We ran DFT (PBEsol) on Zn2SSe [P63mc] and found that its volume is 20.8 Å3/atom.
We ran DFT (PBEsol) on L12 MnNi3 [Pm-3m] (+1% biaxial strain in the (111) plane) and found that its volume is 10.9 Å3/atom. In experiments on unstrained MnNi3 (Pm-3m), the volume is 11.60 Å³/atom (diffraction).
We ran DFT (PBE) on Zn4SSe2Te [Pm] and found that its volume is 24.1 Å3/atom.
When Mg₃ZnSi₂O₈ [R-3m] is calculated with MACE-MPA-0 (machine-learned potential), the volume is 9.9 Å3/atom.